DFT results

We ran r²SCAN+rVV10 on copper gallium telluride (Cu₃GaTe₄) [Pmn2₁] and found that its cell volume per atom is 25.6 Å3/atom.
When Cu2ZnSiSeS3 [Cm] is calculated with HSE06 hybrid DFT, the cell volume per atom is 19.0 Å3/atom.
We ran HSE06 hybrid DFT on chalcopyrite lithium indium diselenide [I4̄2d] and found that its cell volume per atom is 26.3 Å3/atom.
When KNbO2(SeO4)·H2O [P21/c] is calculated with HSE06 hybrid DFT, the cell volume per atom is 13.7 Å3/atom.
When beta-hafnium molybdate is calculated with r²SCANh, the cell volume per atom is 12.8 Å3/atom.
When zinc tin fluoride (ZnSnF₄) [P1̄] is calculated with r²SCAN+rVV10, the cell volume per atom is 13.2 Å3/atom.
When barium lanthanum oxide (BaLaO) [P4/nmm] is calculated with DFT (PBEsol), the cell volume per atom is 36.6 Å3/atom.
When chalcopyrite copper aluminum diselenide is calculated with r²SCAN+rVV10, the cell volume per atom is 21.4 Å3/atom. When it is measured, the volume is 21.54 Å³/atom (diffraction).
When aragonite-type lead carbonate is calculated with r²SCAN+rVV10, the cell volume per atom is 13.2 Å3/atom. Experiment gives it a volume of 13.50 Å³/atom (diffraction).
When yttrium copper silicide (YCu₄Si₂) [P4₂/mnm] is calculated with r2SCAN meta-GGA, the cell volume per atom is 14.3 Å3/atom.
We ran r²SCAN+rVV10 on magnesium cyanamide (MgCN₂) [R3̄m] and found that its cell volume per atom is 10.8 Å3/atom.
We ran DFT (PBEsol) on intermetallic CoIn [P4/nmm] and found that its cell volume per atom is 18.0 Å3/atom.